Computed values

RuSrO$_4$ (I4$_1$/a, #88) by hybrid DFT (HSE06) → computed E$_g$ (direct) 2.23 eV
wittichenite Cu$_3$BiS$_3$ by DFT (r2SCAN) → V/N 19.2 Å^3/atom; vs expt.: volume 19.26 Å³/atom (diffraction)
Hf2(BO4)(PO4) (I-4) by DFT (r2SCAN) → net magnetic moment μ 0.00 μ_B/atom
GaRbPo$_2$ (C2/c, #15) by hybrid DFT (HSE06) → ΔE$_f$ -0.66 eV atom⁻¹
elemental tantalum (P6/mmm, #191) by DFT (r2SCAN) → theoretical density 16.11 g cm⁻³, decomposition energy (negative if stable) 123 meV/atom, cohesive energy 7.84 eV atom⁻¹, total density of states (TDOS) at E$_F$ 0.84 per eV per atom; vs expt.: Ta (Im-3m): density 16.6 g/cm³ (bulk), cohesive energy 8.089 eV per atom (sublimation energy)
Zn$_2$CdMg$_3$As$_4$ (P4$_2$mc, #105) by DFT (r2SCAN) → donor level depth E$_C$ − E$_D$ (hydrogenic model) 1.8 meV, effective Bohr radius of a hydrogenic donor 171.9 Å, static permittivity ε$_s$ in the screened Coulomb potential of a point charge 23.8
Mg2ZnTe3 (C2/m) by r2SCAN+rVV10 → V/N 31.4 Å^3/atom
WBaRaO$_5$ (Pnma, #62) by hybrid DFT (HSE06) → computed band-gap energy 4.22 eV
defect chalcopyrite mercury gallium sulfide by r2SCAN+rVV10 → net magnetic moment μ 0.00 μ_B/atom
Pt5Cu3P2 (I4/mmm), (114) surface by DFT (r2SCAN) → γ$_{surf}$ 1.18 J/m²
VIrO$_4$ (Cmmm, #65) by DFT (r2SCAN) → G-modulus 109 GPa, E-modulus 288 GPa
TiMnO$_4$ (P2$_1$/c, #14) by r2SCAN+U → net magnetic moment μ 0.00 μ_B/atom
NbBi$_6$O$_8$Cl$_7$ (P2$_1$/m, #11) by r2SCAN+D4 → bulk modulus B 48 GPa
AlKTe$_2$ (Fdd2, #43) by r2SCAN+rVV10 → theoretical density 3.77 g cm⁻³, decomposition energy (negative if stable) 48 meV/atom, cohesive energy 3.32 eV atom⁻¹
CsSbN$_2$ (Pbca, #61) by hybrid DFT (HSE06) → computed band-gap energy 2.47 eV
RuCuAl2 (P4/mmm) by RPA on RPBE's orbitals, for r2SCAN's lowest face → RPA surface energy 1.79 J/m²
La4Ti3O12 (P21/c) by DFT (r2SCAN) → theoretical density 5.91 g cm⁻³, decomposition energy (negative if stable) 51 meV/atom, cohesive energy 6.97 eV atom⁻¹
SnZn$_2$S$_4$ (I-4, #82) by DFT (r2SCAN) → net magnetic moment μ 0.00 μ_B/atom
SnMgLi$_2$Se$_4$ (I-4, #82) by hybrid DFT (HSE06) → computed E$_g$ (direct) 2.81 eV, computed band gap in the presence of spin-orbit coupling 2.69 eV; vs expt.: SnMgLi2Se4 (orthorhombic diamond-like, Pmn21): band gap 2.62 eV (powder, 300 K, UV-vis-NIR diffuse reflectance)
BiAl2As (I-42d, No. 122) by hybrid DFT (HSE06) → HSE06 hole complexity factor 0.8, hole mass m$_h$ along the lowest-mass direction with the HSE06 hybrid functional 0.31 m0, m$_h$* in the heaviest direction (HSE06) 0.54 m0, minimum same-k energy spacing between the topmost valence band and the next near the valence band maximum in HSE06 0.09 eV, assured hole Fermi surface complexity factor (HSE06) 0.8, assured DOS mass m$_d$* for holes from HSE06 0.38 m0
Bi$_{10}$Ge$_4$O$_{23}$ (P1, #1) by HSEsol → ΔE$_f$ -1.38 eV atom⁻¹
HfMo2O8 (P63/m) by hybrid DFT (HSE06) → computed E$_g$ (direct) 5.15 eV
Y$_2$LaS$_4$ (R-3m, #166) by r2SCAN+rVV10 → G-modulus 20 GPa, E-modulus 51 GPa
InLi$_5$O$_4$ (Pbca, #61) by hybrid DFT (HSE06) → decomposition energy (negative if stable) 26 meV/atom